Calculated properties

Crystal  Symmetry  Case  Method  Remark  Result  measured
In4AlPAs4  Imm2, #44  -  r²SCAN  -  ρ_calc 5.088 g cm⁻³; mean nearest-neighbour distance 2.545 Å; a 4.216 Å; lattice parameter b 21.20 Å; cell length c 5.968 Å; mean As-site bond distance (CN = 4) 2.609 Å  -
VCr5Sn2  P-4m2, #115  -  PBEsol  -  volume 13.4 Å³/atom  -
Sc3Hf2ZrRu3Ir3  Imm2  -2.25% biaxial strain in the (010) plane  BEEF-vdW  -  DOS within ~0.4 eV of EF 0.334 states/eV per atom  -
TiIn7  Fm-3m  -  SevenNet-l3i5 (machine-learned potential)  -  polycrystalline longitudinal sound velocity 2.738 km/s; polycrystalline shear wave velocity 0.858 km/s; Debye temperature from elastic constants 100.5 K  -
cubic SrTiO3  Pm-3m  +1.5% shear strain between [001] and [110]  SOGGA11-X  -  calculated Eg 5.45 eV  unstrained SrTiO3 (perovskite, Pm-3m): band gap = 3.1 eV (indirect)
CaO  P63mc  -  HSE06  -  onset of the high-absorption region (α ≥ 10/μm) 5.729 eV; reflectivity at 589 nm 7.387 %; refractive index at a wavelength of 589 nm 1.746; absorption index k at 589 nm 0.000; refractive index at a wavelength of 193 nm 2.374; absorption index k at 193 nm 0.237  CaO (Fm-3m): refractive index = 1.837 (at 600 nm)
Sn3SeTe2  C2/c, #15  biaxially strained by -0.8% in the (001) plane  r²SCAN  -  calculated Eg 0.00 eV  -
C7H11NO4  P2_1, #4  -  HSE06+D3(BJ)  -  volume 8.0 Å³/atom  volume = 8.09 Å³/atom (100 K, diffraction)
MnFe5Pd2  Pmmm, #47  biaxially strained by +2% in the (001) plane  r²SCAN-L  -  DOS within ~0.2 eV of EF 0.728 states/eV per atom; spin polarization near the Fermi level -62.06 %; largest atomic spin magnetic moment 3.724 μB  -
Sn2LaTaO6  R-3, #148  -  PBEsol  -  hole effective mass (harmonic mean over directions) 0.666 m_0; Hill shear modulus 34.63 GPa; Young's modulus (Voigt–Reuss–Hill average) 90.66 GPa; stiffness matrix element C11 137.5 GPa; stiffness matrix element C12 94.95 GPa  -
YMnGe2  Cmcm  -  MACE-MPA-0 (machine-learned potential)  not the ground state  heat of formation -0.45 eV per atom  -
TiTaGe  P4/nmm, #129  -  PBEsol+DMFT  -  largest local d moment surviving at long times in the paramagnet 0.141 μB; largest instantaneous d-shell magnetic moment 1.637 μB; effective mass enhancement 1.134  -
RuCoSi  P4/nmm, #129  biaxially strained by -1.5% in the (001) plane  r²SCAN  -  calculated Eg 0.00 eV  -
Si3Ge5  R3m, #160  +3% (0001) biaxial strain, out-of-plane dimension fixed  GFN1-xTB (tight binding)  -  elastic strain energy 21.15 meV atom⁻¹; mean in-plane stress (negative in compression) 4.367 GPa  -
Cd2Pb8Se3STe6  Pm, #6  -  PET-OMAD-S (machine-learned potential)  doubtful: the cells may differ in a second way, such as a distortion that only some of them made, so their differences needn't come from the stated change  volume 32.6 Å³/atom  -
InAlSe2  P4/mmm, #123  -  r²SCAN  -  ρ_calc 5.425 g cm⁻³; mean nearest-neighbour distance 2.838 Å; a 4.014 Å; cell length c 5.696 Å; mean Al-site bond distance (CN = 6) 2.841 Å  -